DFT results

Formula & Symmetry & Case & Functional & Remark & Result & experiment \\
\hline
monoclinic lithium calcium yttrium sulfide Li$_2$CaY$_3$S$_6$ & C2/m & - & PET-OMat-S (machine-learned potential) & - & formation energy from the elements -1.95 eV/atom & - \\
Ba2GaNbO6 & P4/mmm & -2.4% uniaxial strain along [100] & r²SCAN+D3(BJ)-ATM & - & E(ε) − E(0) 6.603 meV per atom; uniaxial tensile stress (negative in compression) -6.852 GPa & - \\
CoAu5 & P4/mmm & - & LDA & - & DOS within ~0.2 eV of E$_F$ 0.782 states/eV per atom; spin polarization near the Fermi level -67.20 %; highest spin magnetic moment among all atomic sites 1.698 μB; magnetocrystalline anisotropy energy E$_{MCA}$ (positive favors an easy axis) 0.060 meV per atom; E$_{MCA}$/V (easy axis positive) 0.598 MJ/m³; orbital moment m$_{orb}$ of the most strongly magnetic element 0.069 μB & - \\
cubic TaRu$_7$ intermetallic & Fm$\bar{3}$m & - & PBEsol & - & DOS within ~0.2 eV of E$_F$ 0.908 states/eV per atom & - \\
orthorhombic Li$_2$GeO$_3$ & Cmc2$_1$ & - & LDA & doubtful: it includes the strain energy of another functional's geometry & formation energy from the elements -2.20 eV/atom & - \\
tetragonal Cr$_7$Ga intermetallic & I4/mmm & - & PBEsol & doubtful & formation energy from the elements 0.02 eV/atom & - \\
monoclinic C$_{10}$H$_4$N$_4$S$_4$ & P2$_1$/c & at 6 GPa & r²SCAN+D3(BJ) & - & theoretical minimum direct energy gap 1.306 eV & C10H4N4S4 (P21/c) at ambient pressure: optical gap 2.61 eV (powder, diffuse reflectance) \\
tetragonal WFe$_2$Ni intermetallic & P4/mmm & -0.8% isotropic strain within the (001) plane & PET-OMat-S (machine-learned potential) & - & E(ε) − E(0) 1.405 meV per atom; average in-plane stress (tensile positive) -2.463 GPa & - \\
ε-Ag$_3$Sn & Pmmn & +3% shear, axes [010] and [001] & HSE06 & - & theoretical E$_g$ 0.00 eV & unstrained Ag3Sn (Pmmn): band gap 0 eV (a metal, no gap) \\
trigonal calcium manganese fluoride CaMnF$_6$ & P312 & - & WC & - & highest spin magnetic moment among all atomic sites 2.671 μB & - \\
CrPt6Au & P4/mmm & spins alternating (110) planes & r2SCAN & - & DOS within ~0.4 eV of E$_F$ 1.029 states/eV per atom; highest spin magnetic moment among all atomic sites 3.110 μB & - \\
tetragonal Ti$_2$Fe$_2$Rh$_2$AlGa & P$\bar{4}$m2 & - & PBEsol & - & bulk elastic modulus 217 GPa & - \\
tetragonal rubidium calcium chloride RbCaCl$_3$ & P4/mbm & - & PET-OMAD-S (machine-learned potential) & - & cell volume per atom 29.3 Å³ per atom & - \\
triclinic HfNbTaTiC$_4$ & P$\bar{1}$ & -0.8% isotropic strain within the (100) plane & PBEsol & - & theoretical E$_g$ 0.00 eV & - \\
Ti2PdS6 & P-1 & - & HSE06+D3 & - & electron effective mass 0.40 m0 & - \\
rhombohedral bismuth scandium oxide BiScO$_3$ & R3m & - & LDA & - & theoretical minimum direct energy gap 1.408 eV & - \\
orthorhombic HfSiO$_4$ & Cmmm & +2.4% isotropic strain within the (010) plane & HSE06 & - & cell volume per atom 10.5 Å³ per atom & unstrained HfSiO4 (I41/amd): volume 10.73 Å³/atom (diffraction) \\
SmNiO3 & Pm-3m & - & PBEsol & - & cell volume per atom 10.4 Å³ per atom & SmNiO3 (Pnma): volume 10.96 Å³/atom (diffraction) \\
trigonal In$_2$SnSTe$_2$ & P3m1 & - & MACE-MPA-0 (machine-learned potential) & - & formation energy from the elements -0.33 eV/atom & - \\
hexagonal Co$_3$Ni intermetallic & P6$_3$/mmc & at 8 GPa & r2SCAN & doubtful: it includes the strain energy of another functional's geometry & H − H(P$\bar{6}$m2) -28.70 meV per atom & - \\
rhombohedral In$_3$Ga$_4$Sb$_3$As$_4$ & R3m & - & TM & doubtful: it includes the strain energy of another functional's geometry & formation energy from the elements -0.13 eV/atom & - \\
monoclinic HfMnAu$_6$ intermetallic & C2/m & +1.2% uniaxial strain parallel to [010] & HSE06 & - & DOS within ~0.2 eV of E$_F$ 0.271 states/eV per atom; spin polarization near the Fermi level 2.60 %; highest spin magnetic moment among all atomic sites 4.616 μB; E(ε) − E(0) 0.543 meV per atom; uniaxial tensile stress (negative in compression) 0.782 GPa & - \\
monoclinic C$_8$H$_2$F$_4$S$_4$ & C2/m & at 4.5 GPa & rVV10 & - & theoretical minimum direct energy gap 1.573 eV & - \\
monoclinic ZrPt$_3$Ge$_2$Si$_2$ & Pm & in the ZrNi$_3$Ge$_2$Si$_2$ lattice & HSE03+SOC & - & DOS within ~0.2 eV of E$_F$ 0.320 states/eV per atom & - \\
tetragonal zinc indium antimonide Zn$_2$InSb$_2$ & I4/mmm & +1.2% isotropic strain within the (110) plane & r²SCAN+SOC & - & cell volume per atom 25.5 Å³ per atom & - \\
cubic iron germanide Fe$_{13}$Ge$_3$ & Pm$\bar{3}$m & +1.5% uniaxial strain parallel to [110] & CHGNet 0.3.0 (machine-learned potential) & - & E(ε) − E(0) -0.787 meV per atom; uniaxial tensile stress (negative in compression) -0.594 GPa & - \\
trigonal BaRhO$_6$Br & P312 & - & PBEsol & - & direction-averaged hole mass m$_h$ (harmonic mean) 1.450 m0; Hill shear modulus 41.49 GPa; aggregate Young's modulus Y (VRH) 108.8 GPa; C11 192.0 GPa; C12 91.50 GPa & - \\
orthorhombic rhenium molybdenum selenide ReMoSe$_4$ & Cmm2 & - & r²SCAN+rVV10 & - & ρ$_{calc}$ 7.928 g/cm3; mean NN distance 2.508 Å; a 3.275 Å; b 13.33 Å; c lattice constant 5.740 Å; mean Re-site bond distance (CN = 6) 2.516 Å & - \\
orthorhombic In$_2$AlBP$_4$ & Amm2 & - & PBEsol & doubtful: the gap is so narrow that the bands may be inverted & electron effective mass 0.11 m0 & - \\
monoclinic Pb$_3$Zn$_3$SeTe$_5$ & P2/m & - & r2SCAN & - & cell volume per atom 28.3 Å³ per atom & - \\
Ca2Ir4ZnGa3 & P-4m2 & - & r²SCAN+rVV10 & - & DOS within ~0.2 eV of E$_F$ 0.321 states/eV per atom & - \\
hexagonal palladium sulfide PdS & P6$_3$/mmc & +2% isotropic strain within the (0001) plane & PBEsol & - & theoretical E$_g$ 0.00 eV & unstrained PdS (P42/m): band gap 1.6 eV \\